| compound | symmetry | system | theory | remark | result | experiment |
|---|---|---|---|---|---|---|
| GeO₄Ti | F4̄3m | - | DFT (PBE) | - | density 2.207 g/cm³; mean distance to the nearest neighbour 1.761 Å; lattice constant a 8.220 Å; mean distance from the Ti site to its 4 nearest neighbours 1.808 Å | - |
| TaNbSe₅ (tantalum niobium selenide) | Imma | - | DFT (PBE) | - | density 5.490 g/cm³; mean distance to the nearest neighbour 2.474 Å; lattice constant a 5.090 Å; lattice constant b 9.970 Å; lattice constant c 15.94 Å; mean distance from the Se site to its first shell of neighbours 2.570 Å | - |
| Cs2NaFeF6 | Fm-3m | -1.5% biaxial strain in the (001) plane | DFT (PBEsol) | - | density 4.697 g/cm³; mean distance to the nearest neighbour 2.216 Å; shortest distance from F to its first shell of neighbours 1.963 Å; longest distance from F to its first shell of neighbours 1.973 Å; strain normal to the (001) plane 1.496 % | - |
| cubic perovskite H₃KMg | - | -0.75% biaxial strain in the (001) plane | DFT (PBEsol) | - | density 1.784 g/cm³; mean distance to the nearest neighbour 2.137 Å; shortest distance from H to its first shell of neighbours 1.970 Å; longest distance from H to its first shell of neighbours 1.992 Å; strain normal to the (001) plane 0.386 % | - |
| O1-LiS₂Ti | - | - | DFT (PBEsol) | - | density 3.235 g/cm³; mean distance to the nearest neighbour 2.465 Å; lattice constant a 3.384 Å; lattice constant c 6.157 Å; mean distance from the Ti site to its 6 nearest neighbours 2.443 Å | a = 3.435, c = 6.18 Å (filled CdI2 type) |
| intermetallic RuCuCo | Imm2 | - | DFT (PBE) | - | density 10.13 g/cm³; mean distance to the nearest neighbour 2.539 Å; lattice constant a 2.606 Å; lattice constant b 3.586 Å; lattice constant c 7.845 Å; mean distance from the Cu site to its 12 nearest neighbours 2.592 Å | - |
| Gd₂Ru₃Fe₃Si₄ (gadolinium ruthenium iron silicide) | P2/m | - | DFT (PBEsol) | doubtful | density 8.414 g/cm³; mean distance to the nearest neighbour 2.459 Å; lattice constant a 5.163 Å; lattice constant b 7.261 Å; lattice constant c 5.318 Å; β of the conventional cell 117.3 ° | - |
| Li2MgPb | P63/mmc | - | DFT (PBEsol) | - | density 4.603 g/cm³; mean distance to the nearest neighbour 2.836 Å; lattice constant a 4.862 Å; lattice constant c 8.648 Å; mean distance from the Li site to its 11 nearest neighbours 3.108 Å | - |
| NbZrTi2O8 | Pmm2 | - | DFT (PBEsol) | - | density 5.530 g/cm³; mean distance to the nearest neighbour 1.969 Å; lattice constant a 3.459 Å; lattice constant b 3.477 Å; lattice constant c 10.18 Å; mean distance from the Nb site to its 4 nearest neighbours 1.967 Å | - |
| Pb₂ScTaO₆ (lead scandium tantalum oxide) | P4/mmm | - | DFT (PBEsol) | - | density 9.182 g/cm³; mean distance to the nearest neighbour 2.138 Å; lattice constant a 4.039 Å; lattice constant c 8.161 Å; mean distance from the Pb site to its 12 nearest neighbours 2.876 Å | - |
| Ba₂PbHfO₆ (barium lead hafnium oxide) | Fm3̄m | - | DFT (PBEsol) | - | density 8.435 g/cm³; mean distance to the nearest neighbour 2.247 Å; lattice constant a 8.414 Å; mean distance from the Hf site to its 6 nearest neighbours 2.053 Å | - |
| Al₂In₃NSb₄ | R3m | - | DFT (PBEsol) | - | density 5.247 g/cm³; mean distance to the nearest neighbour 2.562 Å; lattice constant a 4.286 Å; lattice constant c 53.69 Å; mean distance from the N site to its 4 nearest neighbours 2.406 Å | - |
| HfO₈Si₂Zr | Cm | - | r2SCAN meta-GGA | - | density 5.407 g/cm³; mean distance to the nearest neighbour 1.774 Å; lattice constant a 12.12 Å; lattice constant b 3.737 Å; lattice constant c 6.444 Å; β of the conventional cell 107.2 ° | - |
| BGaN₃Sb | P3m1 | - | DFT (PBE) | - | density 6.027 g/cm³; mean distance to the nearest neighbour 1.809 Å; lattice constant a 3.028 Å; lattice constant c 16.95 Å; mean distance from the Sb site to its 4 nearest neighbours 2.263 Å | - |
| fluorite-type O₂Sn | Fm3̄m | - | r2SCAN meta-GGA | - | density 7.694 g/cm³ | O2Sn (phase not stated): density = 6950 kg/m³ (tetragonal) |
| SrZn2Sb2 | P-3m1 | - | DFT (PBE) | - | density 5.528 g/cm³; mean distance to the nearest neighbour 2.855 Å; lattice constant a 4.552 Å; lattice constant c 7.733 Å; mean distance from the Zn site to its 4 nearest neighbours 2.752 Å | a = 4.5, c = 7.716 Å (diffraction) |
| TlGaSeTe | P4/mbm | - | DFT (PBE) | - | density 6.628 g/cm³; mean distance to the nearest neighbour 2.725 Å; lattice constant a 8.453 Å; lattice constant c 6.742 Å | - |
| IrSbSe | Pca2₁ | - | DFT (PBEsol) | - | density 11.02 g/cm³; mean distance to the nearest neighbour 2.547 Å; lattice constant a 6.190 Å; lattice constant b 6.185 Å; lattice constant c 6.185 Å; mean distance from the Se site to its 4 nearest neighbours 2.561 Å | IrSbSe (pyrite type, P213): density = 11.04 g/cm³ (298 K, ordered, X-ray density) |
| BiMn2InO6 | R3 | - | DFT (PBE) | - | density 7.280 g/cm³; mean distance to the nearest neighbour 2.061 Å; lattice constant a 5.455 Å; lattice constant c 14.06 Å | - |
| INa₃S | R3m | - | DFT (PBE) | - | density 2.497 g/cm³; mean distance to the nearest neighbour 2.881 Å; lattice constant a 7.540 Å; lattice constant c 9.236 Å; shortest distance from Na to another atom 2.665 Å | - |
| PbZrO₃ (lead zirconium oxide) | P4mm | - | rev-vdW-DF2 | - | density 7.846 g/cm³; mean distance to the nearest neighbour 2.150 Å; lattice constant a 4.146 Å; lattice constant c 4.266 Å; mean distance from the Zr site to its first shell of neighbours 1.988 Å | PbZrO3 (Pbam): density = 8.3 g/cm³ |
| InAg₇O₄ (indium silver oxide) | R3̄m | - | r2SCAN meta-GGA | - | density 7.091 g/cm³; mean distance to the nearest neighbour 2.100 Å; lattice constant a 6.283 Å; lattice constant c 19.19 Å; mean distance from the In site to its 2 nearest neighbours 2.215 Å | - |
| AsBrW | P3m1 | - | PBE+D3(BJ) | - | density 9.646 g/cm³; mean distance to the nearest neighbour 2.595 Å; lattice constant a 3.195 Å; lattice constant c 26.39 Å | - |
| MgS₂SeZn₂ | Imm2 | - | DFT (PBEsol) | - | density 3.865 g/cm³; mean distance to the nearest neighbour 2.373 Å; lattice constant a 3.902 Å; lattice constant b 3.924 Å; lattice constant c 16.73 Å; mean distance from the Mg site to its 4 nearest neighbours 2.484 Å | - |